First-principles data

Compound & Symmetry & Case & Method & Remark & Result & experiment \\
\hline
SrLi$_2$S$_2$ & P$\bar{3}$m1 & - & LDA & without LO-TO splitting & highest-frequency Γ mode without LO–TO splitting 406 1/cm & - \\
NaAuBaTeSe & P2 & -0.8% uniaxial strain along [010] & MACE-MPA-0 (machine-learned potential) & - & atomic volume 33.9 A^3/atom & - \\
La2BiO2 & I4/mmm & - & r2SCAN & - & a-axis length 4.078 angstrom; c-axis lattice parameter 14.25 angstrom; mass per unit volume 7.273 g/cc; average nearest-neighbor distance 2.642 angstrom; minimum distance from La to its nearest neighbors 2.373 angstrom; largest La–ligand distance in the first coordination shell 2.373 angstrom & a = 4.084 Å (powder) \\
Sn$_7$Ge$_3$PbSi & P3m1 & - & PBEsol & - & atomic volume 30.9 A^3/atom & - \\
SrAl$_2$O$_4$ & C2 & - & LDA & - & ΔH$_f$ -3.40 eV/atom & SrAl2O4 (SOL-A): formation enthalpy = -559.4 kcal/mol, or -3.465 eV/atom (298 K) \\
LiZrPtTl & F$\bar{4}$3m & - & PBEsol & without LO-TO splitting & highest-frequency Γ mode without LO–TO splitting 356 1/cm & - \\
AsCl2Br & P1 & - & rVV10 & - & atomic volume 30.2 A^3/atom & - \\
Ti$_8$NbVCo$_2$ & I4/mmm & +2% biaxial strain in the (001) plane & HSE06 & - & calculated bandgap energy 0.00 eV & - \\
MgRhCuSn & F$\bar{4}$3m & - & r2SCAN & - & density of states within about 0.2 eV of the Fermi energy 0.384 states/eV per atom; mean Fermi velocity ⟨v$_F$⟩ 8.438 10⁵ m/s; direction-averaged Drude plasma frequency 6.844 eV; (ρλ)_avg over directions 9.087 10⁻¹⁶ Ω m² & - \\
Li2BaCaSb2 & P-3m1 & - & HSE06 & without LO-TO splitting & highest-frequency Γ mode without LO–TO splitting 362 1/cm & - \\
Sr$_2$LaTaO$_6$ & C2/m & on the lattice of Ba2LaTaO6 & HSE06 & - & calculated direct gap E$_g$,dir 5.278 eV & - \\
Cu6Ag2Ge & Imm2 & - & PBEsol & - & density of states within about 0.4 eV of the Fermi energy 0.298 states/eV per atom; shear modulus (VRH average) 34.82 GPa; isotropic Young's modulus in the Voigt–Reuss–Hill (VRH) scheme 96.58 GPa; maximum zone-centre phonon frequency ω$_{max}$ of the modelled cell 213.3 1/cm; formation energy referenced to the I4/mmm phases of Cu$_8$Ge and Ag$_8$Ge 70.92 meV/atom; Poisson's ratio from the Hill-averaged bulk and shear moduli 0.387 & - \\
BaCaBiTaO$_6$ & R3 & - & r2SCAN & - & ΔH$_f$ -2.75 eV/atom & - \\
Y2ZnAl6 & C2/m & - & r2SCAN & - & average nearest-neighbor distance at the 17-coordinate Y site 3.324 angstrom & - \\
Ti2PtRuSi2 & Pmn21 & - & WC & - & density of states within about 0.4 eV of the Fermi energy 0.675 states/eV per atom & - \\
ZrTiHfN$_3$ & Imm2 & - & MACE-MPA-0 (machine-learned potential) & - & shear modulus (VRH average) 129.3 GPa; isotropic Young's modulus in the Voigt–Reuss–Hill (VRH) scheme 332.5 GPa; Poisson's ratio from the Hill-averaged bulk and shear moduli 0.285; v$_L$ (polycrystal) 6.984 km s⁻¹; aggregate shear-wave velocity V$_S$ 3.827 km s⁻¹; θ$_D$ from the mean sound velocity 566.6 K & - \\